First-principles data

With r²SCAN+rVV10, we obtain for Sn3GeTe4 (I4/mmm) a magnetic moment per atom of 0.0 Bohr magnetons per atom. Calculations on AlAuO$_6$W (#1) with r²SCAN yield a ρ$_{calc}$ of 7.70 g cm⁻³, an energy relative to competing phases of 101 meV/atom and a cohesive energy E$_c$ of 5.44 eV per atom. With r²SCAN, we obtain for β-B$_2$O$_3$ a fixed-lattice temperature coefficient of the bandgap dE_g/dT around 300 K using r2SCAN phonons of -0.546 meV/K. Calculations on BiFe$_3$O$_6$ (#19) with r²SCAN+U+rVV10 yield a maximum on-site magnetic moment of 3.97 μ_B, a magnetic polarization J of 0.00 T and a magnetic energy difference ΔE = E$_{other}$ − E$_{FM}$ (lowest-energy other order) of -112.5 meV per magnetic atom. With r²SCAN, we obtain for K2PdH4 (I4/mmm) a mean reaction energy for full H$_2$ release of 1.21 eV per molecule and a relative mass loss Δm/m$_0$ on full H$_2$ removal of 2.14 %. With vdW-DF3-opt2, we obtain for BiMgNaSrTe (#129) an average volume per atom of 32 A^3/atom. Calculations on AlCo$_2$LaO$_5$ (#85) with r²SCAN+U yield a ΔE$_f$ of -2.4 eV per atom. Calculations on CdMgO$_3$Zn (#4) with r²SCAN yield a ΔE$_f$ of -1.9 eV per atom. Calculations on CuGaTe$_4$Zn$_2$ (#121) with r²SCAN+rVV10 yield an elastic shear modulus of 27 GPa and an E of 69 GPa. With a photovoltaic cell's simulation (drift-diffusion, with HSE06's gap and AMSET on r²SCAN's bands), we obtain for As$_4$Ga$_2$SiZn (#121) (light: sun, lifetime: 1, gap: HSE06, bands: semilocal) a power conversion efficiency (PCE) under sunlight of 17.8 %, a Voc (solar illumination) of 0.94 V, an I$_{sc}$ per watt of incident sunlight of 233 mA/W and a FF under sunlight of 81 %. Calculations on Li$_{12}$MnO$_7$ (#62) with r²SCAN+U yield a spin-spiral stabilization energy relative to the most stable collinear configuration of 5.7 meV per magnetic atom, a spin-spiral twist rate q of 429 ° per nm, a spin-spiral wavelength λ of 8 Å and a canting angle from collinear alignment of the spin spiral's closest spins that rotate relative to each other of 40 degrees. Calculations on Mg$_2$Se$_5$Ti$_2$ (#11) with r²SCAN+rVV10 (remark: the magnetic order is undecided) yield a magnetic moment per atom of 0.2 Bohr magnetons per atom. Calculations on GeNb$_2$O$_7$ (#1) with r²SCAN+rVV10 yield a ρ$_{calc}$ of 5.60 g cm⁻³, an energy relative to competing phases of 61 meV/atom and a cohesive energy E$_c$ of 6.32 eV per atom. With r²SCAN+U, we obtain for F$_6$NiPd$_2$ (#14) a maximum on-site magnetic moment of 1.74 μ_B, a magnetic polarization J of 0.00 T and a magnetic energy difference ΔE = E$_{other}$ − E$_{FM}$ (lowest-energy other order) of -47 meV per magnetic atom. Calculations on InPtS$_4$ (#143) with r²SCAN+rVV10 yield a magnetic moment per atom of 0.0 Bohr magnetons per atom. With r²SCAN+rVV10, we obtain for Bi$_9$CaLi$_{25}$ (#193) an average volume per atom of 21 A^3/atom. Calculations on rocksalt AsSc (spin polarisation off) with r²SCAN yield a ρ$_{calc}$ of 4.85 g cm⁻³, a cohesive energy E$_c$ of 5.03 eV per atom and a Fermi-level density of states of 0.107 per eV per atom. Measurements on AsSc (Fm-3m) find a cohesive energy of 945 kJ/mol (heats of formation). With r²SCAN+rVV10, we obtain for As2Se3 (C2/m) a bulk elastic modulus of 28 GPa. When As2Se3 (amorphous) is measured, the bulk modulus is 14.37 GPa (298 K, adiabatic). With r²SCAN+U, we obtain for MnNiO$_3$ (#161) a ρ$_{calc}$ of 5.72 g cm⁻³ and an energy relative to competing phases of 72 meV/atom. With r²SCAN, we obtain for CaHg2O3 (C2/m) a magnetic moment per atom of 0.0 Bohr magnetons per atom. With r²SCAN, we obtain for Fe5B2P (I4/mcm) a maximum on-site magnetic moment of 2.57 μ_B, a magnetic polarization J of 1.67 T, an absolute spin polarisation at the Fermi level of 50 % and a magnetic energy difference ΔE = E$_{other}$ − E$_{FM}$ (lowest-energy other order) of 14 meV per magnetic atom. In experiments on Fe5B2P (I4/mcm), the ordered moment is 1.73 μB (tetragonal, for Fe, magnetization) and the saturation moment per atom is 1.08 μB (tetragonal, extrapolated to 0 K). Calculations on GeO$_3$Sr$_2$ (#62) with r²SCAN yield a ΔE$_f$ of -2.6 eV per atom. Calculations on Co$_6$NiSi$_3$Ti$_2$ (#164) (double counting: fixed, bands: pbesol, kelvin: 600) with PBEsol+DMFT at 600 K with a fixed double counting, paramagnetic yield a charge gap of the paramagnetic DMFT solution of 0.0 eV, a DMFT mass enhancement of 1.73, a coefficient of the T-linear electronic heat capacity per formula unit in DMFT of 85.3 mJ/(mol K²), a largest long-lived local moment of the paramagnet along a single axis from dynamical mean-field theory of 0.40 μ_B and a maximum root-mean-square z component of the instantaneous local moment in DMFT of 1.43 μ_B. Calculations on B7Se3 (C2/m) with r²SCAN+rVV10 yield a ΔE$_f$ of 0.0 eV per atom. With r²SCAN+rVV10, we obtain for SrAgSb (P63/mmc) a magnetic moment per atom of 0.0 Bohr magnetons per atom. Calculations on FeO$_4$P (#61) with r²SCAN+U yield a ρ$_{calc}$ of 2.63 g cm⁻³ and an energy relative to competing phases of 30 meV/atom. Experimentally, it has a density of 2.663 g/cm³ (ζ, crystal structure). With r²SCAN, we obtain for CGeSn (#164) a theoretical band-gap energy of 0.0 eV. With r²SCAN, we obtain for CuO$_5$Sb$_2$Sr (#1) a magnetic moment per atom of 0.0 Bohr magnetons per atom. Calculations on AgOPt$_3$ (#6) with r²SCAN yield a ΔE$_f$ of -0.1 eV per atom. With r²SCAN, we obtain for Ca3ScAlSb4 (P-43n) a ρ$_{calc}$ of 4.27 g cm⁻³, an energy relative to competing phases of 65 meV/atom and a cohesive energy E$_c$ of 3.65 eV per atom. Calculations on MnN$_4$VZn$_3$ (#5) with r²SCAN yield a ρ$_{calc}$ of 5.52 g cm⁻³, an energy relative to competing phases of 68 meV/atom, a cohesive energy E$_c$ of 3.96 eV per atom and a Fermi-level density of states of 0.07 per eV per atom. With r²SCAN+U, we obtain for the FeO$_2$Rb (100) surface (#33) a γ$_{surf}$ of 0.9 J/m^2.